Crystal  Symmetry  Case  lab value  Method  Remark  Result
GaPtSrBaO₂  #129  -  -  DFT-r2SCAN  -  crystallographic density Dx 7.57 g/cm3; energy above the lowest-energy combination of other phases 89 meV atom⁻¹; cohesive energy 5.06 eV/atom; DOS at EF 0.13 per eV per atom
Cu₃Mg  #166  -  -  DFT-r2SCAN  -  magnetic moment 0.00 μ_B/atom
ZrEu₄N₄  #12  -  -  DFT-r2SCAN  -  formation enthalpy -1.32 eV/atom
silicon (Si)  #217  -  Si (Fd-3m): bulk modulus = 98.8 GPa (300 K)  DFT-r2SCAN  -  B0 87 GPa
NH4RbCd2F6  Pmn21  -  -  QSGW  -  calculated E_gap 9.12 eV
UScC2  R-3m  -  -  DFT-r2SCAN  -  B0 153 GPa
RuVO2F6  C2  -  -  DFT-HSE06  -  calculated E_gap 2.20 eV
Sn2S3  R-3  -  -  G₀W₀@r²SCAN (with r²SCAN's spin-orbit coupling added)  -  calculated smallest direct gap from G0W0 with spin-orbit coupling 1.41 eV; calculated ΔEg (direct minus fundamental, SOC-corrected G0W0) 0.18 eV
BiRhHf16Ti6O48  Cmmm  -  -  r²SCANh  -  magnetic moment 0.00 μ_B/atom
IrAlSi  F-43m  -  -  DFT-r2SCAN  -  calculated E_gap 0.00 eV
Mn₁₁O₁₂  #129  -  -  r²SCAN+U  -  formation enthalpy -1.97 eV/atom
AlAuTi(11-24) slab  #194  -  -  DFT-r2SCAN  -  E_vac − EF 4.16 eV
Mg4In2N  I41/amd  interstitial H  -  revTPSS  in a cell of 28 atoms  binding energy of a single interstitial H atom -0.58 eV; excess volume of the cell with one added H atom over the pristine cell 2.7 Å^3
Na26ScNb7O32  P1  -  -  DFT-HSE06  -  calculated E_gap 4.63 eV
SbB₄As₃O₁₆  #146  -  -  an optimally tuned hybrid (PBE-based)  -  tuned short-range exact-exchange admixture 30.2 %; quadratic spread of the Wannier function used to tune the functional 0.87 Å²
antimony telluride (Sb₂Te₃)  #51  -  Sb2Te3 (R-3m): volume = 31.97 Å³/atom (302 K, diffraction)  r²SCAN+rVV10  -  atomic volume 33.5 Å3/atom
BaCuScTe3  Cmcm  -  -  r²SCAN+rVV10  -  formation enthalpy -1.36 eV/atom
KLiCu2Si4O10F2  P-1  -  -  r²SCAN+U  -  formation enthalpy -2.65 eV/atom
ordered PtSb₀.₅As₁.₅  #4  -  -  r²SCAN+rVV10  -  B0 146 GPa
TiMg₂₂Li₃Ge₁₃(0001) slab  #146  -  -  DFT-r2SCAN  on the Mg12Ti side of (0001), N next to Ti, H to Ge  r2SCAN dissociative adsorption energy of NH₃ (adjacent fragments) -1.25 eV
CaSbAsO₆  #149  -  -  DFT-HSE06  -  calculated E_gap 5.14 eV
InBiNa₂Te₄  #166  -  -  r²SCAN+rVV10  -  crystallographic density Dx 5.90 g/cm3; energy above the lowest-energy combination of other phases 20 meV atom⁻¹; cohesive energy 2.85 eV/atom
europium(II) metaborate (EuB₂O₄)  #14  (120) face  -  DFT-r2SCAN  -  specific surface energy 0.71 J/m^2
ordered Cd₀.₂₅Zn₀.₇₅SnN₂  #81  -  -  DFT-r2SCAN  -  atomic volume 14.0 Å3/atom